First-principles data

cubic K1 O3 Ta1 in Pm-3m, substitutional Ir impurity at the Ta site (IrTa), 1 in 7 by RS-DDH -> computed largest gap near EF 1.822 eV, cell spin magnetic moment 2 μB, largest atomic spin magnetic moment 1.148 μB; vs lab value: undoped K1 O3 Ta1 (Pm-3m): band gap 3.6 eV (powder, diffuse reflectance absorption spectroscopy)
ferroelectric LiNbO3 in R3c, neutral F at an interstitial site (F_i), 40-atom cell, from the pure elements by DFT-PBEsol -> formation enthalpy 0.2 eV
monoclinic C1 Hf1 N2 Nb3 in C2, substitutional B impurity at the C site (BC), 1 in 5 by r²SCAN+SOC -> DOS near EF (about ±0.4 eV) 0.374 states/eV per atom
Pb5CdSe3Te3 in P1, Bi substituting for Te (next to 1 Cd and 5 Pb), 1 in 6 by DFT-r2SCAN -> lattice parameter a 4.407 Å, unit cell dimension b 7.705 Å, lattice parameter c 11.77 Å, mean dopant-site bond length (CN = 6) 3.176 Å, relative change in volume per atom 0.215 %
monoclinic Ba5 In4 Mg4 in C2/m by DFT-HSE06 (remark: doubtful: it includes the strain energy of another functional's geometry) -> formation energy -0.3 eV atom⁻¹
monoclinic Cu1 Ge2 Hf2 in C2/m by DFT-PBEsol -> DOS near EF (about ±0.2 eV) 0.410 states/eV per atom, GH 78.36 GPa, E_VRH 200.4 GPa, Voigt-Reuss-Hill Poisson ratio ν_VRH 0.279, polycrystalline longitudinal sound velocity 4.724 km/s, polycrystalline transverse sound velocity 2.616 km/s
tetragonal Ag3 Al4 Ga1 Sr2 in P-4m2 by DFT-PBEsol -> DOS near EF (about ±0.4 eV) 0.461 states/eV per atom, GH 26.07 GPa, E_VRH 69.10 GPa, C11 105.2 GPa, C12 31.08 GPa, C13 57.66 GPa
AgGa7 in Fm-3m, neutral Ag vacancy, 32-atom cell, Ga-rich by DFT-HSE06 (remark: doubtful: it includes the strain energy of another functional's geometry) -> formation enthalpy 0.5 eV
α-TeO2, substitutional Ga impurity at the Te site (GaTe), 1 in 8 by TASK -> cell spin magnetic moment 1 μB, largest atomic spin magnetic moment 0.123 μB
Hg1 O2 Sr1, slab cut parallel to the (11-20) plane, about 12 Å thick, with Mg for the outermost Hg by optB88-vdW -> electron affinity 2.0 eV
orthorhombic Ir1 Si1 Ta1 in Pnma, substitutional vanadium impurity at the Ta site, 1 in 8 by r²SCAN+SOC -> DOS near EF (about ±0.4 eV) 0.333 states/eV per atom
hexagonal Al1 Ga2 N2 P1 in P63mc by MS0 -> DOS near EF (about ±0.4 eV) 0.042 states/eV per atom